First-principles data

compound	symmetry	system	theory	remark	result	experimental value
BaPbZr2O6	Cm	-	r2SCAN	-	cell parameter a 5.980 angstrom; lattice parameter b 5.914 angstrom; unit-cell parameter c 8.366 angstrom; mass density 6.993 g/cm^3; average nearest-neighbour interatomic distance 2.165 angstrom; β (conventional cell) 90.10 °	-
PtS₄V	C2/m	-	vdW-DF2	doubtful: it includes the strain energy of another functional's geometry	formation enthalpy -0.74 eV per atom	-
N₅Ti₄V	R-3m	under biaxial strain of +2.25% in the (11-20) plane, other dimensions fixed	PBEsol	-	average DOS within approximately ±0.2 eV of the Fermi level 0.483 states/eV per atom; strain energy 19.94 meV/atom; average in-plane stress (tensile positive) 14.99 GPa	-
TiNbO4	I-4m2	-	r2SCAN	doubtful: it includes the strain energy of another functional's geometry	formation enthalpy -2.96 eV per atom	-
Bi₂Sb₄Te₉	-	2D sheet	HSEsol	-	theoretical band gap Eg 1.12 eV	-
Pd2Ni2GeSi3	Pm	-	MACE-MPA-0 (machine-learned potential)	-	K0 146 GPa	-
Cd₃STe₂	Cm	biaxially strained by -2.4% in the (001) plane	HSE06@PBE	-	theoretical direct band gap 0.882 eV	-
Hg2SeTe	R3m	at 6 GPa	SCAN	-	theoretical band gap Eg 0.00 eV	-
PPbSbZn₂	P4mm	-	LDA	-	average volume per atom 23.5 Å^3/atom	-
cubic perovskite CsF₃Mg	-	under uniaxial strain of -1.5% in the [111] direction	WC	-	me* 0.43 m_e	-
AlCo₈Ta₃	R3m	keeping the Ta₃Ru₈Al lattice	PBEsol	-	average DOS within approximately ±0.4 eV of the Fermi level 1.498 states/eV per atom; spin polarization near EF -33.49 %; maximum atom-resolved spin moment 1.568 μB	-
CaF2-type CoSi₂	-	under biaxial strain of -4.5% in the (001) plane, other dimensions fixed	GFN1-xTB (tight binding)	-	strain energy 73.99 meV/atom; average in-plane stress (tensile positive) -22.08 GPa	-
MgZnCl4	C2/m	+0.8% biaxial strain in the (100) plane	PBEsol+D3	-	me* 0.41 m_e	-
ordered Si₀.₁₂₅Ge₀.₈₇₅	P3m1	-	LDA	-	formation enthalpy 0.01 eV per atom	-
LiCl	P63mc	-	PBE	without LO-TO splitting	highest phonon wavenumber at q = 0 (without LO–TO splitting) 358 cm-1	LiCl (Fm-3m): highest zone-centre phonon = 201 cm⁻¹ (film, far-infrared transmission)
Bi₂O₂Se	I4/mmm	under uniaxial strain of -1.5% in the [001] direction	PBE+D3(BJ)	-	strain energy 1.457 meV/atom; σ (uniaxial, tension positive) -1.657 GPa	-
MoSe₃TeW	-	2D sheet, uniaxial Δa/a0 = -0.75%, with a the shortest lattice vector	PBE	-	strain energy 0.609 meV/atom; 2D uniaxial stress σ (positive in tension) -0.791 N/m	-
BiIn₂P	R3m	uniaxial ε_[11-20] = -2.4%, ε⊥ = 0	vdW-DF	-	average DOS within approximately ±0.2 eV of the Fermi level 0.200 states/eV per atom; average Fermi velocity 3.584 10⁵ m/s; strain energy 3.289 meV/atom; σ (uniaxial, tension positive) -1.304 GPa	-
O₂Ti(B)	-	under uniaxial strain of +3.6% in the [001] direction	PBE	-	me* 1.70 m_e	unstrained TiO2 (anatase, I41/amd): electron mass = 1 m_e (smallest effective mass, slightly oxygen-deficient)
B2 AuZn	Pm-3m	-3.6% biaxial strain in the (001) plane	r2SCAN	doubtful	strain energy 6.489 meV/atom	-
Fe₂Pb	P6₃/mmc	-	MACE-MPA-0 (machine-learned potential)	without LO-TO splitting	highest phonon wavenumber at q = 0 (without LO–TO splitting) 194 cm-1	-
Ag5FBr4	I4/mmm	at 1.5 GPa	PBEsol	-	theoretical band gap Eg 0.00 eV	-
Al₃N₄Ti	Pm-3m	-	SevenNet-l3i5 (machine-learned potential)	-	average volume per atom 8.9 Å^3/atom	-
NbTiN2	P4/mmm	-	PBEsol	-	θD^el 765.6 K	-